Calculated properties

| crystal | space group | theory | calculated band gap E_g [eV] | experiment |
|---|---|---|---|---|
| cubic bismuth oxide | Fd-3m, cubic | r2SCAN meta-GGA | 3.2 | Bi2O3 (α, monoclinic, P21/c): band gap = 2.8 eV |
| cubic AcSCl | F-43m, cubic | r2SCAN meta-GGA | 4.1 | - |
| phenacite (beryllium silicate) | - | HSE06 hybrid DFT | 7.9 | band gap = 8.5 eV (single crystal, 300 K, estimate from VUV reflection and luminescence excitation spectra) |
| monoclinic C3H10PO3N | P2_1, monoclinic | DD-RSH-CAM | 10.2 | - |
| orthorhombic potassium ditungstate | Cmce, orthorhombic | r2SCAN meta-GGA | 4.4 | - |
| orthorhombic V3Ni9Cu2 | Cmmm, orthorhombic | r2SCAN meta-GGA | 0.0 | - |
| orthorhombic TlYZnS3 | Cmcm, orthorhombic | r2SCAN meta-GGA | 2.8 | - |
| Y3MgN3 | P4/mmm | r2SCAN meta-GGA | 0.0 | - |